1. RhTi (space group Cmmm): DFT-r2SCAN net moment 0.00 μB per atom
2. F2OV (space group Fdd2): DFT-PBE density 2.53 g/cm³, energy above competing phases 57 meV/atom, cohesive energy 5.37 eV/atom [measured: F2OV (phase not stated): density = 3.396 g/cm³ (293 K, pycnometry)]
3. Li2ReI6 (space group P-62m): r2SCAN+rVV10 calculated least direct gap 0.50 eV
4. CuS3TlZr (space group Cmcm): DFT-r2SCAN net moment 0.00 μB per atom
5. Ba2O4Sb (space group I4/mmm): r2SCAN+rVV10 shear modulus 51 GPa, Young's modulus 133 GPa
6. CoH7Mg2 (space group Fm-3m): DFT-PBE energy of formation -0.09 eV per atom
7. AgO2Pd (space group P2/m): DFT-HSE06 calculated least direct gap 1.78 eV
8. C4K2Mg (space group P42/nnm): DFT-r2SCAN net moment 0.00 μB per atom
9. CaNi12 (space group I4/mmm): DFT-r2SCAN volume 11.9 Å³ per atom
10. AgAl2LiS4 (space group I-4): r2SCAN+rVV10 energy of formation -1.18 eV per atom
11. As2PtS6Tl2 (space group P-3): rev-vdW-DF2 net moment 0.00 μB per atom
12. C3ILaO (space group P-3m1): r2SCAN+rVV10 energy of formation -1.47 eV per atom
13. B2NbNi2Re (space group Pmn21): DFT-PBE energy of formation -0.44 eV per atom
14. Cl4MgN2Ti2 (space group C2/m): G0W0 with the Bethe-Salpeter equation (from r2SCAN) calculated optical gap by G0W0 and the Bethe-Salpeter equation 2.85 eV, energy of the lowest direct exciton by G0W0 and the Bethe-Salpeter equation 2.92 eV, calculated binding energy of the exciton that the optical gap counts 1.01 eV
15. KNiCoSe2 (space group C222), double counting: fixed, kelvin: 600: PBEsol+DMFT at 600 K with a fixed double counting magnetic ions' share of the states at the poorer edge of the gap by DMFT, taken as 0 if there is no gap or a wide band sets it 0.0 %
16. NaAuTe (space group P63/mmc): HSE06+D3 volume 23.7 Å³ per atom [measured: volume = 25.54 Å³/atom (diffraction)]
17. HoTaO4 (space group C2/c): DFT-HSE06 volume 12.1 Å³ per atom
18. Al4Ga2Ti3Zn (space group Cmmm): DFT-r2SCAN energy of formation -0.45 eV per atom
19. GeLuV (space group I4/mmm), double counting: fixed, kelvin: 600: PBEsol+DMFT at 600 K with a fixed double counting magnetic ions' share of the states at the poorer edge of the gap by DMFT, taken as 0 if there is no gap or a wide band sets it 0.0 %
20. TaMoN2 (space group P4/mmm): DFT-PBE net moment 0.00 μB per atom
21. KLuTe2 (space group P63/mmc): DFT-HSE06 energy of formation -1.54 eV per atom
22. Mn5S6 (space group C2/m): DFT-r2SCAN density 3.89 g/cm³, energy above competing phases 88 meV/atom, cohesive energy 4.02 eV/atom, states at Fermi level 0.22 per eV per atom
23. ordered Ge0.5Si1.5Te3 (space group R-3m): DFT-PBE net moment 0.00 μB per atom
24. AcLuO6W (space group P6322): DFT-r2SCAN energy above competing phases 64 meV/atom